Task: estimate the DFT-PBEsol result for ordered SrCuAl0.5Ga0.5N (#11) (superlattice period 2 + 2).
Answer: volume per atom 17 Å^3/atom

Task: estimate the DFT (r2SCAN) result for IrSn4 (#68).
Answer: volume per atom 23 Å^3/atom
Experiment gives IrSn4 (I41/acd) a volume of 22.66 Å³/atom (diffraction).

Q: What does SevenNet-0 (machine-learned potential) give for InNb2O8Sc (#4) (superlattice period 2 + 2)?
A: The volume per atom is 12 Å^3/atom.

Task: estimate the r2SCAN+D3(BJ) result for VSeS (P3m1) (3 + 3 superlattice) (remark: doubtful).
Answer: volume per atom 19 Å^3/atom

Q: What does PET-OMat-S (machine-learned potential) give for FeN2 (#58)?
A: The volume per atom is 8 Å^3/atom.

Q: What does DFT (r2SCAN) give for CuInV (#129)?
A: The volume per atom is 15 Å^3/atom.

Q: What does DFT (r2SCAN) give for C54-Si2Ti?
A: The volume per atom is 14 Å^3/atom.
In the lab, it shows a volume of 14.14 Å³/atom (diffraction).

Q: What does PET-OMat-S (machine-learned potential) give for Nb2NiPtGe2 (P21/c) (2 + 2 superlattice)?
A: The volume per atom is 15 Å^3/atom.